DFT results

triclinic CdHgGe₂P₃As (space group P1), using the ZnHgGe₂P₃As cell parameters / hybrid DFT (HSE06) / theoretical minimum direct band gap: 1.415 eV
rhombohedral Ca₄NiO₆ (space group R3̄c) / DFT (r2SCAN) / theoretical minimum direct band gap: 1.714 eV
tetragonal magnesium hexafluorozirconate (space group P4/mmm), under biaxial strain of +2.4% in the (001) plane / PBE0 / theoretical minimum direct band gap: 3.036 eV / E_strain: 14.02 meV/atom / avg. in-plane stress (+ = tension): 5.240 GPa
tetragonal Ge₃ZrO₈ (space group P4̄2m) / DFT (r2SCAN) / theoretical minimum direct band gap: 2.607 eV
triclinic Cs₂AlGaC₄O₁₂ (space group P1̄) / hybrid DFT (HSE06) / theoretical minimum direct band gap: 6.166 eV / median ħω of optical transitions: 14.80 eV
triclinic C₄H₈N₃O₄As (space group P1), using the C₄H₈N₃O₄P cell parameters / DFT (r2SCAN) / theoretical minimum direct band gap: 3.823 eV
triclinic C₁₀H₄N₂S₂ (space group P1̄), biaxially strained by +1% in the (010) plane, cell otherwise fixed / DD-r²SCANH / theoretical minimum direct band gap: 4.122 eV
guanajuatite (bismuth selenide), sheared by +2.25% between the [010] and [001] axes / PBE0-1/3 / theoretical minimum direct band gap: 2.635 eV [observed: unstrained Bi2Se3 (tetradymite, R-3m): band gap 0.27 eV (298 K)]
triclinic C₂₈H₃₀O₂S₂ (space group P1̄), at a pressure of 4 GPa / HSE06+D3(BJ) / theoretical minimum direct band gap: 1.333 eV
ScN (space group P42/mnm) / HSEsol / theoretical minimum direct band gap: 3.379 eV / directional harmonic mean hole mass ⟨1/mh*⟩⁻¹: 1.838 m0 [observed: ScN (rock-salt, Fm-3m): smallest direct gap 2.1 eV]
HgSnS (space group P3m1) / DFT (LDA) / theoretical minimum direct band gap: 0.839 eV
ZrGeO4 (space group Pmmm) / DFT (r2SCAN) / theoretical minimum direct band gap: 1.628 eV
orthorhombic carbon ditelluride (space group Pbcn), under biaxial strain of +2.4% in the (001) plane / r²SCAN+D3(BJ) / theoretical minimum direct band gap: 1.247 eV
Ba2Si3O8 (space group P21), +0.75% biaxial strain in the (001) plane / HSEsol+SOC / theoretical minimum direct band gap: 6.147 eV
triclinic CH₈N₄O₄S (space group P1̄) / r²SCAN+rVV10 / theoretical minimum direct band gap: 5.873 eV
rhombohedral Rb₂KAg₃Sb₂ (space group R3̄m), under biaxial strain of +1% in the (101̄0) plane / DFT (r2SCAN) / theoretical minimum direct band gap: 1.670 eV
hexagonal GaBr₂I (space group P6₃/mmc) / WC / theoretical minimum direct band gap: 1.159 eV
Pb2SSe (space group R3m) / hybrid DFT (HSE06) / theoretical minimum direct band gap: 1.442 eV [observed: PbS0.5Se0.5 (alloy, Fm-3m): band gap 0.33 eV (300 K)]
cubic barium sulfide (space group Pm3̄m) / DFT (LDA) / theoretical minimum direct band gap: 1.431 eV [observed: BaS (phase not stated): smallest direct gap 3.94 eV (2 K, at X)]
monoclinic PdSnSe₄ (space group C2/m), initial symmetry C2/m / hybrid DFT (HSE06) / theoretical minimum direct band gap: 0.908 eV / directional harmonic mean hole mass ⟨1/mh*⟩⁻¹: 0.253 m0
orthorhombic Ca₂Ga₂O₅ (space group Ima2), [010] axis strained by +2.4%, remaining dimensions unchanged / DFT (r2SCAN) / theoretical minimum direct band gap: 2.644 eV
Cu4ZrSnO6 (space group Cm) / evGW0@r²SCAN / theoretical minimum direct band gap: 0.899 eV
trigonal SrMgZnF₆ (space group P312) / DSH / theoretical minimum direct band gap: 11.94 eV
rhombohedral Ba₃Y₄O₉ (space group R3), under biaxial strain of +1.2% in the (0001) plane / DFT (r2SCAN) / theoretical minimum direct band gap: 3.932 eV [observed: unstrained Ba3Y4O9 (R3): band gap 5.59 eV (powder, diffuse reflectance)]